Computed values

C10H10Cl4N2Pt in C2/m, at 1.5 GPa; rVV10; volume per atom: 11 Å³/atom [experiment: C10H10Cl4N2Pt (C2/m) at ambient pressure: volume = 11.74 Å³/atom (173 K, diffraction)]
Mg2Ti4CN in P-3m1; PBEsol+DMFT; largest lasting magnetic moment of any d shell in the paramagnetic regime: 0.155 Bohr magnetons; largest instantaneous d-shell magnetic moment: 1.592 Bohr magnetons; quasiparticle mass enhancement factor m*/m_b: 1.169
LuTaSe4 in P2/c; rSCAN; CBM effective mass: 1.22 mₑ
silver dicyanamide (AgC2N3) in Cmcm, +2% uniaxial strain along [001]; LAK; calculated band gap: 3.3 eV
GeN in Pnnm; DFT-PBEsol; Θ_D (elastic): 456.2 K
AlAg3Pd4 in I4/mmm; r2SCAN+SOC; electronic density of states near the Fermi level (within about 0.2 eV): 0.223 states/eV per atom
SbAlF6 in R-3; PET-OMat-S (machine-learned potential) (remark: without LO-TO splitting); maximum zone-center phonon frequency (no LO-TO splitting): 584 1/cm
Al6Sc2AsP3 in Amm2; PET-OMAD-S (machine-learned potential) (remark: doubtful: it relaxed to a cell whose proportions differ from the given one's by over 8%); frequency of the lowest Γ-point optical mode (negative values denote imaginary frequencies): 48.69 1/cm
gallium phosphide (GaP) in R-3m; DFT-PBEsol (remark: doubtful); mean electronic dielectric constant ε_∞: 12.63; long-wavelength index of refraction (isotropic average): 3.554 [experiment: GaP (cubic, F-43m): electronic permittivity = 9.1; GaP (sphalerite, F-43m): refractive index = 3.37]
Sc6O in P-31m; DFT (r2SCAN); E_form: -0.9 eV per atom
Ti6O in P-31c, +1.2% biaxial strain in the (10-10) plane; PBEsol+DMFT; largest lasting magnetic moment of any d shell in the paramagnetic regime: 0.115 Bohr magnetons; largest instantaneous d-shell magnetic moment: 1.653 Bohr magnetons; quasiparticle mass enhancement factor m*/m_b: 1.247
B13P2 in R-3m; AM05; electronic density of states near the Fermi level (within about 0.4 eV): 0.204 states/eV per atom
Ru5MoSi4 in P4/mmm; SevenNet-0 (machine-learned potential); Voigt–Reuss–Hill shear modulus: 55.57 GPa; VRH Young's modulus: 156.2 GPa; elastic stiffness coefficient c11: 344.6 GPa; elastic stiffness coefficient c12: 225.5 GPa; elastic stiffness coefficient c13: 245.7 GPa; elastic stiffness coefficient c33: 367.2 GPa
Co8Ru in I4/mmm; DFT (r2SCAN); volumetric mass density: 9.330 g/cm³; avg. NN distance r_NN: 2.460 Å; unit-cell edge length a: 7.557 Å; cell length c: 3.569 Å; avg. NN distance at the Co site (12 neighbors): 2.516 Å
ZnAg2Y in C2/c; AM05 (remark: doubtful: it includes the strain energy of another functional's geometry); E_form: -0.3 eV per atom
Cu2SiSe4 in I-42m, +1.6% biaxial strain in the (110) plane; DFT (r2SCAN); volume per atom: 22 Å³/atom
CoIr2W in I4/mmm, spins up-down-up-down; MS1; electronic density of states near the Fermi level (within about 0.4 eV): 0.690 states/eV per atom; largest atomic spin magnetic moment: 1.763 Bohr magnetons
NiBaO2 in Cmcm; MACE-MPA-0 (machine-learned potential); volume per atom: 17 Å³/atom [experiment: volume = 15.66 Å³/atom (diffraction)]
Ni2ZnBr6 in P-31m; SCAN; largest atomic spin magnetic moment: 1.546 Bohr magnetons
GaAl2Ir3Sr3Ba3 in Cm; DFT (r2SCAN); minimum first-shell distance around Al: 2.486 Å; d_max from Al to its first coordination shell: 2.487 Å
GaHf4O8 in F-43m, -1.5% biaxial strain in the (001) plane; HSE03 (remark: doubtful: the cells may be in different spin or electronic states, so their differences needn't come from the stated change); electronic density of states near the Fermi level (within about 0.4 eV): 0.195 states/eV per atom; strain energy: 2.446 meV per atom; mean in-plane stress (negative in compression): -1.194 GPa
AlPtMnNb in F-43m; DFT (LDA); volume per atom: 14 Å³/atom
Cs2LiAlH6 in Fm-3m; hybrid DFT (HSE06); volume per atom: 15 Å³/atom
pyrite-type GeN2 in Pa-3; DFT-PBEsol; CBM effective mass: 0.51 mₑ